Calculated properties

We ran r2SCAN on chalcostibite copper antimony disulfide ((001)-plane biaxial strain: -0.8%) (remark: without LO-TO splitting) and found that its maximum zone-center phonon frequency (no LO-TO splitting) is 345 1/cm. When CuSbS2 (orthorhombic chalcostibite, Pnma) is measured, the highest zone-centre phonon is 332 cm⁻¹ (film, Raman spectroscopy).